Calculated properties

According to PBE, zinc-blende aluminium nitride has a polycrystalline shear modulus in the Voigt-Reuss-Hill approximation of 121.0 GPa, an aggregate Young's modulus Y (VRH) of 300.1 GPa, a second-order elastic constant C11 of 281.3 GPa, a second-order elastic constant C12 of 148.1 GPa and a second-order elastic constant C44 of 180.3 GPa. When AlN (P63mc) is measured, the shear modulus is 137 GPa (ceramic, 298 K) and the Young's modulus is 320 GPa (295 K, ultrasonic pulse-echo overlap).
According to MACE-MPA-0 (machine-learned potential), indium gallium aluminum oxide (InGa2AlO6) (No. 146) (-3% biaxial strain in the (0001) plane) has an E_strained − E_unstrained of 24.86 meV atom⁻¹ and a mean in-plane normal stress in the tension-positive convention of -13.31 GPa.
At the PBEsol level, Si3CGe2 (No. 156) shows an a of 3.643 Å, a cell parameter along the c axis of 9.113 Å, a mass per unit volume of 3.828 g/cc, a nearest-neighbor distance averaged over all atoms of 2.152 Å, a shortest center-to-vertex distance in the C coordination polyhedron of 1.904 Å and a largest C–ligand distance in the first coordination shell of 1.904 Å.
At the PBEsol level, SbTe4 (P4/mcc) (on the lattice of NbTe4) (remark: doubtful) shows a near-Fermi-level density of states (DOS, window half-width ≈ 0.2 eV) of 0.693 states/eV per atom.
According to PBE, GaAl2BP4 (No. 156) has a calculated band gap of 0.73 eV.
At the LDA level, ZnSiN2 (zinc silicon nitride) (No. 156) (remark: doubtful: it includes the strain energy of another functional's geometry) shows a formation enthalpy of -0.82 eV atom⁻¹.
According to PBE+D3, Hg (quicksilver) (No. 191) (+1.6% uniaxial strain along [0001], other dimensions held) (remark: doubtful) has a near-Fermi-level density of states (DOS, window half-width ≈ 0.2 eV) of 0.155 states/eV per atom.
According to rev-vdW-DF2, HgZnTe2 (R3m) (+3% biaxial strain in the (0001) plane, other dimensions held) has a lowest zone-centre optic mode frequency (negative when imaginary) of 39.18 cm⁻¹.
At the PBE level, Li2TaNbS6 (R3) shows a lowest zone-centre optic mode frequency (negative when imaginary) of 63.75 cm⁻¹.
According to PBE0, PbTiO3 (I4/mcm) (at 16 GPa) has a calculated lowest direct bandgap of 3.450 eV.
According to PBE, InAlSb2 (R3m) (at 1 GPa) has a V/N of 32.5 Å^3/atom.
According to PET-OMat-S (machine-learned potential), InN (indium mononitride) has a polycrystalline shear modulus in the Voigt-Reuss-Hill approximation of 56.74 GPa, an aggregate Young's modulus Y (VRH) of 146.8 GPa, a second-order elastic constant C11 of 199.0 GPa, a second-order elastic constant C12 of 83.19 GPa, a second-order elastic constant C13 of 76.11 GPa and a second-order elastic constant C33 of 200.3 GPa. Experiment gives InN (P63mc) a C12 of 104 GPa (wurtzite, 300 K). Experiment gives InN (P63mc) a C11 of 225 GPa (film, grazing-incidence inelastic x-ray scattering), a C13 of 108 GPa (film, grazing-incidence inelastic x-ray scattering) and a C33 of 265 GPa (film, grazing-incidence inelastic x-ray scattering).
At the r2SCAN level, AgMn3O2F6 (No. 14) shows a magnetic moment per atom of 1.00 μB per atom.
According to PBEsol, RuCoPtNi intermetallic (No. 47) (remark: not the ground state) has a mass per unit volume of 13.90 g/cc, a nearest-neighbor distance averaged over all atoms of 2.559 Å, an a of 3.541 Å, a unit-cell parameter b of 3.694 Å, a cell parameter along the c axis of 3.778 Å and an average nearest-neighbor distance at the 12-coordinate Ru site of 2.596 Å.
At the PBEsol level, strontium aluminum titanium oxide (SrAl2TiO6) (No. 123) (on the lattice of SrFe2TiO6) shows a calculated band gap of 0.38 eV.
According to MACE-MPA-0 (machine-learned potential), ZrSiC2 (No. 186) (-1.5% uniaxial strain along [0001]) has an E_strained − E_unstrained of 1.895 meV atom⁻¹ and an applied uniaxial stress (σ > 0 for tension) of -3.064 GPa.
At the PBE level, CoRh2CuAl8 intermetallic (No. 65) (-3% biaxial strain in the (100) plane) shows a V/N of 15.7 Å^3/atom.
According to PBEsol, Ag4PdNiSn2 intermetallic (No. 115) (+4.5% shear strain between [001] and [110]) has an E_strained − E_unstrained of 6.106 meV atom⁻¹ and a τ of 2.491 GPa.
At the PBEsol level, ordered GaP0.5As0.5 (No. 156) shows an a of 3.909 Å, a cell parameter along the c axis of 6.447 Å, a mass per unit volume of 4.776 g/cc, a nearest-neighbor distance averaged over all atoms of 2.382 Å, a shortest center-to-vertex distance in the As coordination polyhedron of 2.418 Å and a largest As–ligand distance in the first coordination shell of 2.455 Å.
According to AM05, tantalum niobium molybdenum phosphide (Ta2NbMoP4) (No. 156) (+4.5% biaxial strain in the (0001) plane) has a V/N of 15.9 Å^3/atom.
At the rev-vdW-DF2 level, ordered SnSe0.25Te1.75 (No. 156) shows a V/N of 31.0 Å^3/atom.
At the PBE0@PBE level, cesium lithium bismuth bromide (Cs2LiBiBr6) (No. 225) shows a calculated band gap of 4.38 eV.
At the PET-MAD-S 1.6 (machine-learned potential) level, rock-salt SiC (Fm-3m) shows a relative energy E_rel (reference: Cm structure) of -179.3 meV atom⁻¹.
At the PBE+D3(BJ) level, ordered SnS1.25Se0.75 (No. 8) (at 4 GPa) shows an a of 23.10 Å, a unit-cell parameter b of 3.677 Å, a cell parameter along the c axis of 6.354 Å, a mass per unit volume of 5.571 g/cc and a nearest-neighbor distance averaged over all atoms of 2.595 Å.